Within HSE06, Bi2MnTeO14Se2 (P-31c, trigonal) is found to have a calculated least direct gap of 3.20 eV and a calculated band gap with spin-orbit coupling of 3.17 eV.

PdScB3 (0001) (P-6m2, hexagonal) was studied in r²SCAN (remark: on the first side of (0001), next to Pd), where its barrier to splitting gaseous H2O in r2SCAN equals 0.34 eV, its barrier to splitting adsorbed H2O in r2SCAN equals 0.77 eV, its transition-state energy for splitting H2O in r2SCAN equals 0.34 eV and its energy of H2O's fragments side by side in r2SCAN equals -0.48 eV.

The (10-1) surface of CsAgHfTe2S (P21/m) was studied in r2SCAN+rVV10, where its surface energy equals 0.34 J/m².

Within r2SCAN+rVV10, Zn6HgO7 (R3, rhombohedral) is found to have a net moment of 0.00 μB per atom.

Within r2SCAN+rVV10, with faces that a learned potential relaxed and DFT didn't, HfRbON (P4/nmm, tetragonal) (face: (0 0 1)) is found to have a formation energy of a 5 nm particle, from slabs that a learned potential relaxed and DFT didn't of -2.121 eV per atom.

Within r2SCAN+U+rVV10, GeWO5 (P2/c, monoclinic) is found to have a volume of 12.0 Å³ per atom.

Within r²SCAN, ScZnCuS3 (R3m, rhombohedral) is found to have a volume of 18.6 Å³ per atom.

Within r²SCAN, Ir4Ho5Si10 (P4/mbm, tetragonal) (face: (0 0 1)) is found to have a mean surface energy of the equilibrium shape of 1.59 J/m², a share of the equilibrium shape on its main form of face of 43 %, a flatness of the equilibrium shape of 1.01, an elongation of the equilibrium shape of 1, a sphericity of the equilibrium shape of 0.96 and a formation energy of a 5 nm particle of -0.741 eV per atom.

Within r²SCAN, monoclinic yttrium niobate (010) is found to have an ionization potential of 7.76 eV.

Within the study of a defect (r2SCAN+rVV10, along one configuration coordinate), S-site P (P_S) in Be2MgS3 (Cmc21, orthorhombic) is found to have a room-temperature width of the acceptor's emission band of 0.44 eV and a defect's Huang-Rhys factor of 8.8.

LaBaHOF2 (P21/m, monoclinic) was studied in r2SCAN+rVV10, where its bulk modulus equals 71 GPa.

Within r²SCAN, SnHf2B3 (P-3m1, trigonal) is found to have a net moment of 0.00 μB per atom.

HgSr23Si8O40 (Pmm2, orthorhombic) was studied in r²SCAN, where its density equals 5.01 g/cm³, its energy above competing phases equals 25 meV/atom and its cohesive energy equals 5.81 eV/atom.

Within r²SCAN, HfMn (Pm-3m) is found to have a shear modulus of 18 GPa and a Young's modulus of 50 GPa.

In the lab, Ni3Mn2La (alloy, P6/mmm) shows an ordered moment of 2.45 μB (for Mn, 30 K, neutron powder diffraction). Within r²SCAN, Ni3Mn2La (Cmmm, orthorhombic) is found to have a largest atomic moment of 3.70 μB, a magnetisation of 0.00 T, a size of the spin polarisation at Fermi level of 0.00 % and a lead of parallel spins over the best other order of -22 meV per magnetic atom.

Within r²SCAN, GaIr4Sc5 (041) (Cmmm, orthorhombic) is found to have a work function of 3.46 eV.

Within PBEsol against the same mixture relaxed again, Zr6Y2SrN9 (C2/m, monoclinic) (compare: mixture) is found to have an energy in PBEsol above the mixture of its competing phases of 20 meV per atom.

GaIn3O6 (Ia-3, cubic) was studied in an optimally tuned hybrid (PBE-based, with a spin-orbit correction), where its calculated excess of the least direct gap over the band gap, by the optimally tuned hybrid equals 0.07 eV.

As measured, MgS (Fm-3m) has a volume of 17.61 Å³/atom (diffraction). MgS (P4) was studied in r²SCAN, where its volume equals 18.1 Å³ per atom.

The (01-18) surface of Bi20Se3 (R-3m) was studied in r2SCAN+D4, where its surface energy equals 0.45 J/m².

BiAl(BO3)2 (P63/m) was studied in HSE06, where its calculated least direct gap equals 5.44 eV and its calculated band gap with spin-orbit coupling equals 4.40 eV.

CdSrB8O14 (Pm, monoclinic) was studied in the study of doping limits (r2SCAN, against HSE06's band edges), where its p-type doping limit above the valence-band top equals 1.19 eV and its n-type doping limit below the conduction-band bottom equals 0.81 eV.

Be13MgSr7As14 (P3, trigonal) was studied in the study of doping limits (r2SCAN, against HSE06's band edges), where its p-type doping limit above the valence-band top equals -0.61 eV and its n-type doping limit below the conduction-band bottom equals 0.15 eV.

Ga2Zn7 (10-10) (P-31m, trigonal) was studied in r²SCAN, where its surface energy equals 0.62 J/m².

Within r2SCAN+rVV10, indium titanate (Cmcm, orthorhombic) is found to have a depth of the self-trapped electron's level of 1.03 eV and an electron self-trapping energy of 0.29 eV.

Within r2SCAN+rVV10, schuetteite (basic mercuric sulfate) (P31, trigonal) is found to have a shear modulus of 16 GPa and a Young's modulus of 44 GPa.

Within HSE06, strontium ferrate(VI) (I41/amd, tetragonal) is found to have a volume of 15.4 Å³ per atom.

Within HSE06+D3, Cd5ZnOHS5Cl (P21/m, monoclinic) is found to have a volume of 21.5 Å³ per atom.

Within r²SCAN, Ta4W5Re3C8N4 (Imm2) is found to have a density of 15.63 g/cm³, an energy above competing phases of 82 meV/atom, a cohesive energy of 7.73 eV/atom and a states at Fermi level of 0.23 per eV per atom.

Sc4ZrN4 (C2/m) was studied in r²SCAN, where its volume equals 12.9 Å³ per atom.

Within r2SCAN+rVV10, CaLi2S2 (0001) (P-3m1, trigonal) is found to have a semilocal ionisation energy of 4.58 eV and a semilocal electron affinity of 0.86 eV.

Within r²SCAN, PdRb2GeO4 (P42/n, tetragonal) is found to have a volume of 21.1 Å³ per atom.